BaSrTi2S6 in P-6m2 was studied in PBE, where its formation energy equals -1.67 eV/atom.
AuSb$_{2}$ in Fm$\bar{3}$m was studied in PBE, where its volume equals 27.6 Å³/atom. Measurements on it find a volume of 24.57 Å³/atom (diffraction).
Within PET-OMat-S (machine-learned potential), Al$_{4}$CoPt$_{3}$ in R3 is found to have a lowest optical phonon at the zone centre (negative if imaginary) of 92.75 cm⁻¹.
Within WC, RbNaH2 in P4/mmm (remark: doubtful) is found to have a hole mass (harmonic mean over directions) of 0.863 m_e.